formula	symmetry	case	method	result	expt.
CdCu4S5	I-4	-	DFT (LDA)	near-Fermi-level density of states (DOS, window half-width ≈ 0.2 eV) 0.720 states/eV per atom	-
AuSi$_2$	#61	-	DFT-r2SCAN	maximum first-shell bond length around gold 2.558 angstrom	-
HfN	P-62m	-3% biaxial strain in the (0001) plane	DFT-PBEsol	E$_{strain}$ 37.24 meV per atom; mean in-plane stress σ$_∥$ (positive = tensile) -15.94 GPa	-
SrBi$_2$O$_4$	#12	-3% biaxial strain in (100), no Poisson relaxation	r²SCAN+D3(BJ)	theoretical lowest direct bandgap 3.177 eV	-
Sr$_3$AsClBr$_2$	#123	-	MACE-MPA-0 (machine-learned potential)	incompressibility 30 GPa	-
MgHgPb$_2$As$_4$	#82	+1% biaxial strain in (001), no Poisson relaxation	MACE-MPA-0+D3(BJ) (machine-learned potential)	E$_{strain}$ 1.812 meV per atom; mean in-plane stress σ$_∥$ (positive = tensile) 0.963 GPa	-
Fe$_5$Ni$_4$Si$_3$	#44	Imm2-ordered, unlike-pair fraction 50%	SevenNet-0 (machine-learned potential)	formation energy -0.35 eV atom⁻¹	-
Ba2LaNbO6	C2/m	+1.5% uniaxial strain along [010]	DFT-HSE06	volume 16.1 Å³/atom	unstrained Ba2LaNbO6 (C2/m): volume 16.10 Å³/atom (diffraction)
CdGd3O	R-3m	-1% uniaxial strain along [0001]	DFT-HSE06	theoretical bandgap energy 0.00 eV	-
Rh$_2$CoNiAl$_4$	#166	-	DFT-HSE06	volume 12.4 Å³/atom	-
CsSnBr3	P4/mbm	+1.5% biaxial strain in the (001) plane	M06-2X	theoretical bandgap energy 3.36 eV	-
MnNi$_2$In$_3$	#123	pressurized to 6 GPa	DFT-PBEsol	net spin moment 0.00 μB/atom	-
Fr$_2$AsOF$_5$	#107	-2.4% [110] uniaxial strain, lateral dimensions fixed	MVS	theoretical lowest direct bandgap 4.674 eV	-
Sr$_2$ScNbO$_6$	#225	-	LAK	harmonic average of the effective mass of holes over crystal directions 1.328 m_e	-
MgGa$_2$SiAs$_4$	#39	-	SG4	volume 22.9 Å³/atom	-
AgAuB2S4	I-4	-	vdW-DF-cx	theoretical lowest direct bandgap 2.072 eV	-
CuAu-ordered CuInS$_2$	#115	-	DFT-PBEsol	lowest Γ-point phonon frequency excluding acoustic modes (imaginary reported as negative) 65.20 cm^-1; reflectance R at λ = 589 nm 26.39 %; refractive index at 589 nm 2.842; optical constant k at λ = 589 nm 0.827; refractive index at 193 nm 1.812; optical constant k at λ = 193 nm 1.776	CuInS2 (chalcopyrite, I-42d): refractive index 2.6
CrTi$_2$HfN$_4$	#160	-	MACE-MPA-0 (machine-learned potential)	formation energy -1.43 eV atom⁻¹	-
rutile MgF$_2$	-	-2% (001) biaxial strain	DFT-PBEsol	volume 10.6 Å³/atom	unstrained MgF2 (P42/mnm): volume 10.73 Å³/atom (diffraction)
LaAuOS	#67	-	SevenNet-0 (machine-learned potential)	volume 19.6 Å³/atom	-
C$_3$H$_6$N$_8$O$_6$	#2	pressurized to 2 GPa	HSE06+D3(BJ)	lowest Γ-point phonon frequency excluding acoustic modes (imaginary reported as negative) 43.43 cm^-1	-
Al4SiC4	P63mc	-	B1WC	theoretical lowest direct bandgap 2.776 eV	smallest direct gap 3.2 eV (hexagonal wurtzite-type Al4SiC4, phase modulated spectroscopic ellipsometry)
Pb3SnMgTe5	R3m	-2% uniaxial strain along [11-20]	PET-OMAD-S (machine-learned potential)	volume 31.2 Å³/atom	-
Nb2Mn3Co	R-3m	-	SevenNet-0 (machine-learned potential)	formation energy -0.15 eV atom⁻¹	-